Calculated properties

r2SCAN+D3(BJ)-ATM run on ordered KO3Br0.5Cl0.5 (No. 160) finished: direction-averaged optical dielectric constant = 2.581, orientationally averaged refractive index in the long-wavelength limit = 1.607, birefringence n_∥ − n_⊥ relative to the optic axis = -0.130
GGA-PBE run on TiPdSi2 (Pmn21), (010) surface, 11.4 Å film finished: DOS near E_F (about ±0.2 eV) = 0.578 states/eV per atom
GGA-PBE run on fluorite-type SrCl2 (Fm-3m) finished: V/N = 29.5 Å^3/atom [experimental value: volume = 28.30 Å³/atom (diffraction)]
GGA-PBE run on MgSiN2 (P3m1), (11-20) surface, 4.7 Å film finished: E_vac − E_CBM = 3.62 eV
PET-OMat-S (machine-learned potential) run on ordered Ge0.25Si0.75 (No. 156), As at the Ge position (As_Ge), under -1.5% of biaxial strain in the (0001) plane, 1 in 9 finished: ΔE_sub = 0.18 eV
HSE06@PBE run on AlN (11-20) surface, 6.2 Å film finished: calculated E_g (direct) = 4.082 eV [experimental value: bulk AlN (wurtzite, P63mc): band gap = 6.23 eV (direct)]
HSE run on CaB6 (Pm-3m), (110) surface, 14.7 Å film finished: work function φ = 5.02 eV [experimental value: CaB6 (Pm-3m): work function = 2.86 eV (thermionic emitter)]
GGA-PBEsol run on Cu2O (111) surface (No. 224), 4.9 Å film finished: VBM depth below vacuum = 5.25 eV [experimental value: ionisation energy = 5.78 eV ((111) face, 90 K, 6 eV laser photoemission)]
LAK run on Al3In3P4As2 (Cm) (remark: doubtful: it includes the strain energy of another functional's geometry) finished: energy of mixing ΔE_mix (reference states: In3P2As and Al3P2As, both in space group Cm) = 24.85 meV atom⁻¹
HSE run on rutile HfO2 (001) surface, 9.6 Å film finished: E_vac − E_CBM = 1.75 eV [experimental value: HfO2 (phase not stated): electron affinity = 2.7 eV]
HSE run on ordered HfSnSe2Te1.5S0.5, 2D sheet finished: calculated bandgap energy = 0.00 eV
MACE-MPA-0+D3(BJ) (machine-learned potential) run on ordered Al0.5In1.5BPAs2 (No. 5) finished: V/N = 21.5 Å^3/atom
PBE+D3(BJ) run on 2H-MoS2 (P63/mmc), Re substituting for Mo, 1 in 8 finished: ΔE_sub = 1.86 eV
GGA-PBEsol run on Ni finished: V/N = 10.4 Å^3/atom [experimental value: volume = 10.94 Å³/atom (diffraction)]
GGA-PBE run on cubic SnBaO3 finished: V/N = 14.9 Å^3/atom [experimental value: volume = 13.87 Å³/atom (diffraction)]
DFT-LDA run on AlInNSb (No. 160) finished: lattice parameter a = 3.836 Å, c lattice constant = 19.63 Å, volumetric mass density = 5.527 g/cm^3, avg. NN distance r_NN = 2.140 Å, closest atom–atom distance = 1.847 Å
PET-MAD-S 1.6 (machine-learned potential) run on AlBN2 (No. 156), Ge at the B position (Ge_B), under -1% of biaxial strain in the (0001) plane, 1 in 9 finished: ΔE_sub = 1.37 eV
r²SCAN run on SrAlGe, (11-20) film, about 11 Å thick (on the ordered crystal's own axes), with Zn for the outermost Al finished: calculated bandgap energy = 0.00 eV
r²SCAN run on W7Ti (010) surface (No. 65), 11.2 Å film finished: avg. NN distance r_NN = 2.697 Å, film thickness (nucleus to nucleus) = 9.145 Å, closest atom–atom distance = 2.670 Å
r2SCAN+rVV10 run on HgP4 (010) surface (No. 14), 15.6 Å film finished: VBM depth below vacuum = 5.14 eV
GGA-PBEsol run on AlIn5P6 (No. 1) finished: calculated largest gap near E_F = 0.898 eV, calculated energy gap between occupied and unoccupied states = 0.898 eV
HSE06@PBE run on Ge4SSeTe2 (Pm), sheet, 2 layers (remark: doubtful) finished: VBM depth below vacuum = 4.38 eV
GGA-PBE run on Ti (Fm-3m), (110) surface, 7.2 Å film (remark: doubtful: it includes the strain energy of another functional's geometry) finished: surface energy σ = 1.88 J/m2 [experimental value: Ti (phase not stated): mean surface energy = 1.69 J/m² (at the melting point)]
PBE0@PBE run on ordered In0.5Ga0.25Al0.25N (No. 82), neutral Ga on the In site (Ga_In) (site 1 of 2), 32-atom cell finished: calculated largest gap near E_F = 2.744 eV, calculated energy gap between occupied and unoccupied states = 2.744 eV